First-principles data

formula & space group & system & experimental value & theory & remark & formation energy [eV/atom] \\
\hline
1T-PtSe2 & P-3m1 & - & - & DFT-PBE & doubtful: it includes the strain energy of another functional's geometry & -0.36 \\
B2 NiAl & Pm-3m & - & formation enthalpy = -28.3 kcal/mol (CsCl type, 298 K) & MACE-MPA-0 (machine-learned potential) & - & -0.66 \\
Pt2Rh & P-3m1 & - & - & PET-OMat-S (machine-learned potential) & - & -0.01 \\
PdZnAl₄ & I422 & - & - & DFT (LDA) & doubtful: it includes the strain energy of another functional's geometry & -0.31 \\
Ta₃Al₃C₅ & Cm & - & - & RPBE & - & -0.15 \\
LiCaN & Pnma & - & formation enthalpy = -217 kJ/mol (powder, high-temperature oxide melt drop solution calorimetry) & TPSS & doubtful: it includes the strain energy of another functional's geometry & -0.69 \\
2H-WS2 & P63/mmc & sheet, 1 layer & - & DFT-PBEsol & doubtful: it includes the strain energy of another functional's geometry & -0.95 \\
Sn₂SSe₃ & Cm & atomically thin sheet, 1-layer & - & DFT (LDA) & doubtful: it includes the strain energy of another functional's geometry & -0.32 \\
HgZnSeTe & R3m & - & - & revPBE & doubtful: it includes the strain energy of another functional's geometry & -0.32 \\
HfTiSi4 & F222 & - & - & PET-OMat-S (machine-learned potential) & - & -0.48 \\
Mg₂Fe₂Cl₂I₅Br & - & atomically thin sheet & - & DFT-r2SCAN & - & -1.13 \\
Mg₃Sn₂PbS₃Se₃ & Cm & - & - & DFT-PBE & - & -0.84 \\
GeSiO4 & Pmn21 & - & - & RPBE & doubtful: it includes the strain energy of another functional's geometry & -1.86 \\
Ge4S5Se3 & Cm & - & - & SCAN & doubtful: it includes the strain energy of another functional's geometry & -0.20 \\
YInScAlO₆ & R3 & - & - & MACE-MPA-0 (machine-learned potential) & - & -3.01 \\
2H-TaS₂ & - & - & formation enthalpy = -354 kJ/mol (powder, Kubaschewski's thermochemical tables) & vdW-DF-cx & - & -1.30 \\
Sc₂Bi₂As₃I₃ & C2/m & atomically thin sheet, 1-layer & - & DFT (LDA) & doubtful: it includes the strain energy of another functional's geometry & -0.80 \\
Al₅In₃P₄As₂Sb₂ & Cm & - & - & PET-OMAD-S (machine-learned potential) & - & -0.27 \\
chalcopyrite AgInSe₂ & - & - & formation enthalpy = -241.8 kJ/mol & DFT (LDA) & - & -0.36 \\
InGa₇Se₈ & P-42m & - & - & DFT-PBEsol & - & -0.39 \\
ThNi & Pnma & - & - & DFT-PBEsol & - & -0.42 \\
scheelite-type KTcO4 & I41/a & - & formation enthalpy = -1022 kJ/mol, or -1.766 eV/atom (assessed cycle from measured solution and combustion enthalpies) & SevenNet-l3i5 (machine-learned potential) & - & -1.70 \\
YSc₂In₃N₆ & C2/m & - & - & MACE-MPA-0+D3(BJ) (machine-learned potential) & - & -0.92 \\
Li₂Na₅AgO₄ & C2/m & - & - & DFT-PBE & - & -1.09 \\